First-principles data

1. Pt3TaTeSe7 (Pm): HISS density of states within about 0.4 eV of the Fermi level 0.310 states/eV per atom
2. Co2NiSn (P4/mmm), on the lattice of Pd2NiSn: optB86b-vdW net magnetic moment 0.58 μB/atom
3. Fe7Ni3 (C2/m), -1% uniaxial strain along [001]: EAM (force field) volume 10.6 Å³/atom
4. SrMoS4 (I41/amd), +1.5% biaxial strain in the (001) plane: PET-OMat-S+D3(BJ) (machine-learned potential) energy relative to the unstrained cell 2.251 meV/atom, mean in-plane stress, positive in tension 0.815 GPa
5. SnVMoS6 (P3m1): DFT (LDA) net magnetic moment 0.10 μB/atom
6. Co2PtCu4 (P1): DFT-PBEsol formation energy 0.05 eV/atom
7. Sr3Mg3In2Ga (P-62m): DFT-PBEsol theoretical band gap 0.00 eV
8. scheelite-type BaWO4 (I41/a), +6.75% shear strain between [001] and [110]: HSE06+BSE binding energy of the lowest direct exciton 2.058 eV, energy of the lowest bright exciton 4.644 eV, refractive index at 589 nm with excitons 1.921; vs lab value: unstrained BaWO4 (I41/a): refractive index 1.84